Computed values

[mBEEF] rhombohedral hafnium(IV) nitride in R-3m, #166: calculated smallest direct gap = 1.933 eV; vs experiment: Hf3N4 (I-43d): band gap = 1.8 eV (at an unstated temperature, by x-ray absorption and emission)
[HISS] rhombohedral cesium dichlorobromide in R-3m, #166: calculated smallest direct gap = 4.803 eV, hole mass (harmonic mean over directions) = 2.497 m_e, shear modulus (Hill average) = 5.24 GPa, Young's modulus (Hill average) = 13.43 GPa, elastic constant C11 = 17.22 GPa, elastic constant C12 = 7.37 GPa
[HSE06] zinc silicate phase III, +4.5% shear strain between [001] and [010]: calculated smallest direct gap = 4.643 eV, energy relative to the unstrained cell = 3.565 meV/atom, shear stress = 2.018 GPa; vs experiment: unstrained Zn2SiO4 (willemite, R-3): band gap = 5.4 eV
[LDA] cubic GaBaH5 in F-43m, #216: calculated smallest direct gap = 2.585 eV
[evGW0@r2SCAN] tetragonal CuK4RbO2S in P4/mmm, #123: calculated smallest direct gap = 3.067 eV
[HSEsol] trigonal lanthanum oxyselenide in P-3m1, #164: calculated smallest direct gap = 3.533 eV
[HISS+SOC] tetragonal AlGaCu2Te4 in I-42m, #121, on the lattice of Cu2InAlTe4: calculated smallest direct gap = 1.004 eV; vs experiment: AlGaCu2Te4 (alloy, I-42d): band gap = 1.42 eV (nanostructure)
[PBEsol] monoclinic Li2RbCs3P2 in Pm, #6: calculated smallest direct gap = 1.017 eV
[QSGW] orthorhombic Mg2BaO3 in Immm, #71, at 4 GPa: calculated smallest direct gap = 6.732 eV
[HSE06] orthorhombic Mg5S3SeTe in Imm2, #44, +6.75% shear strain between [100] and [010]: calculated smallest direct gap = 2.793 eV, energy relative to the unstrained cell = 4.383 meV/atom, shear stress = 0.825 GPa
[PBEsol] tetragonal GeSi5 in I-4m2, #119: calculated smallest direct gap = 0.486 eV
[r2SCAN+SOC] orthorhombic In2Cd2Zn3S8 in F222, #22: calculated smallest direct gap = 1.746 eV
[HSE06] rhombohedral CoAuS2 in R-3m, #166: calculated smallest direct gap = 2.668 eV, hole mass (harmonic mean over directions) = 0.520 m_e
[B1WC] rhombohedral Cd3Mg2Se3Te2 in R3m, #160: calculated smallest direct gap = 1.208 eV
[HSE06] rhombohedral Cd3Mg2STe4 in R3m, #160: calculated smallest direct gap = 1.764 eV
[MS0] CuHg2AlSe4 in I-42m (remark: doubtful: the gap is so narrow that the bands may be crossed or inverted): calculated smallest direct gap = 0.102 eV